Pu5Pt3 (P63/mcm): calculated and measured properties

Density: calculated: r2SCAN 15.46 g/cm³ | measured: 15.57 g/cm³ (Mn5Si3 type, single crystal, X-ray density, X-ray diffraction); 15.4 g/cm³ (Mn5Si3 type)
Volume: calculated: r2SCAN 24.24 Å³/atom | measured: 23.78 Å³/atom (diffraction)